C21H18O7 (P1): calculated and measured properties

Volume: calculated: r2SCAN+rVV10 9.01 Å³/atom | lab: 10.02 Å³/atom (293 K, diffraction)